DFT results

r²SCANh predicts that luzonite Cu₃AsS₄ has a computed band gap of 0.8 eV. Experiment gives it a band gap of 1.2 eV.

r2SCAN gives the WC-type zirconium monotelluride(0001) surface a work function of 4.6 eV.

r²SCAN+U gives NiMnAl₂O₆ [P1̄] a shear modulus of 135 GPa and a Young's modulus of 339 GPa.

r²SCAN+rVV10 predicts that CaPbMgTeO6 [P21] has a bulk modulus of 139 GPa.

r2SCAN gives Ca₅Y₂O₈ [Immm] a volume of 15 Å³ per atom.

r²SCAN+U+rVV10 predicts that copper germanate [P2/m] has a volume of 13 Å³ per atom. In the lab, CuGeO3 (Pmma) shows a volume of 11.95 Å³/atom (diffraction).

r²SCAN+rVV10 gives Cs₄AuI₃ [Im3̄m] a net moment of 0.0 μB per atom.

HSE06 predicts that rutile hafnia [P4₂/mnm] has a volume of 13 Å³ per atom. When HfO2 (P21/c) is measured, the volume is 11.53 Å³/atom (diffraction).

r2SCAN predicts that LaUS₂ [P4/nmm] has a net moment of 0.7 μB per atom.

PBEsol gives Sr3(BO3)2 [R-3c] a mean surface energy of the equilibrium shape of 0.76 J/m², a share of the equilibrium shape on its main form of face of 33 %, a flatness of the equilibrium shape of 1.71, an elongation of the equilibrium shape of 1, a sphericity of the equilibrium shape of 0.90 and a formation energy of a 5 nm particle of -2.848 eV per atom.

RPBE gives the Y₈As₉S₇(001) surface [Pm] an adsorption energy of H by RPBE of -0.72 eV, an adsorption energy of OH by RPBE of -0.42 eV and an adsorption energy of H less that of OH by RPBE of -0.30 eV.

r²SCAN+rVV10 gives ZnInAlO₄ [P2/m] a density of 5.79 g/cm³, an energy above competing phases of 46 meV/atom and a cohesive energy of 5.13 eV/atom.

r2SCAN predicts that TiNb3Re2B4 [Amm2] has a shear modulus of 209 GPa and a Young's modulus of 506 GPa.

r2SCAN predicts that CuZnSc2GaO6 [P2/m] has a volume of 12 Å³ per atom.

r2SCAN gives the Pd₃Cu(001) surface [P2/m] (slab: large) an adsorption energy of F by r2SCAN of 0.51 eV.

r2SCAN gives Ba₄Mo₃O₁₂(SeO₃) [P1] a density of 4.81 g/cm³, an energy above competing phases of 29 meV/atom and a cohesive energy of 5.63 eV/atom.